Task: estimate the r2SCAN meta-GGA result for a neutral vacant oxygen site (site 3 of 8) in Ti3SiO8 in Pm (relative to the pure elements, supercell of 24 atoms) (remark: doubtful: it includes the strain energy of another functional's geometry).
Answer: defect formation enthalpy ΔH_f 5.98 eV

Task: estimate the HSE06 hybrid DFT result for SnGe3RuP4 in P1.
Answer: volume per atom 18.9 A^3/atom

Q: What does r2SCAN+SOC give for a (110)-oriented surface of AlIrTiMg in F-43m (slab thickness = 4.4 Å)?
A: The ionization energy is 4.17 eV.

Task: estimate the HSE06 hybrid DFT result for a (100)-oriented surface of NiV8 in I4/mmm (slab thickness = 4.3 Å) (remark: doubtful: the cells may be in different spin or electronic states, so their differences needn't come from the stated change).
Answer: electronic density of states near the Fermi level (within about 0.2 eV) 0.522 states/eV per atom

Q: What does OFR2 give for the (110) surface of TiCoNiZn in F-43m (4.1 Å film)?
A: The electronic density of states near the Fermi level (within about 0.2 eV) is 0.695 states/eV per atom.

Q: What does HSE06 hybrid DFT give for a neutral vacant silicon site (site 1 of 3) in Au5Ca4Si3 in Cm (relative to the pure elements, supercell of 36 atoms) (remark: doubtful: it includes the strain energy of another functional's geometry)?
A: The defect formation enthalpy ΔH_f is 1.40 eV.

Task: estimate the r2SCAN meta-GGA result for a neutral vacant niobium site in CuCo3Nb2 in R-3m (relative to the pure elements, supercell of 24 atoms) (remark: doubtful: the cells may be in different spin or electronic states, so their differences needn't come from the stated change).
Answer: defect formation enthalpy ΔH_f 0.29 eV

Task: estimate the HISS result for a (001)-oriented surface of HfBaSe3 in Cmcm (slab thickness = 13.0 Å) (remark: doubtful: it includes the strain energy of another functional's geometry).
Answer: γ_surf 0.40 J/m2

Q: What does HSE06+D3(BJ) give for AsP in P2/m?
A: The calculated bandgap is 0.00 eV.
In experiments on P0.5As0.5 (alloy, Cmce), the band gap is 0.26 eV (absorption edge from polarised infrared reflection).

Q: What does r2SCAN meta-GGA give for a neutral V vacancy in UV2O6 in P-31m (27-atom cell, from the pure elements) (remark: doubtful: it includes the strain energy of another functional's geometry)?
A: The defect formation enthalpy ΔH_f is 4.93 eV.

Q: What does DFT-LDA give for a 2D slab of TeSe2 in R-3m (thickness of 2 layers)?
A: The cleaving energy is 0.26 J/m2.

Q: What does r2SCAN+SOC give for the (11-20) surface of BaPd2Ga in R-3m (6.6 Å film)?
A: The γ_surf is 0.87 J/m2.

Q: What does AM05 give for C substituting for N (site 1 of 4) in Sc6AlN7 in R-3m (4.76% C)?
A: The calculated highest occupied to lowest unoccupied eigenvalue gap is 0.000 eV.

Q: What does HISS give for a neutral vacant phosphorus site (4-fold site) in Zn4RbP3 in R-3m (cell size N_atoms = 32)?
A: The calculated largest energy gap near the Fermi level is 0.385 eV and the calculated highest occupied to lowest unoccupied eigenvalue gap is 0.000 eV.

Task: estimate the HSE06 hybrid DFT result for zirconium substituting for tantalum (next to 3 Ge, 5 Si, 2 Ta and 2 Ti) in Ti6Ta2Si5Ge3 in Pm (1 out of 4) (remark: doubtful: it includes the strain energy of another functional's geometry).
Answer: energy of substitution -0.63 eV

Task: estimate the r2SCAN meta-GGA result for lithium substituting for gallium (9-fold site) in Ga3Co2Ca in Cmcm (1 out of 12).
Answer: electronic density of states near the Fermi level (within about 0.4 eV) 0.698 states/eV per atom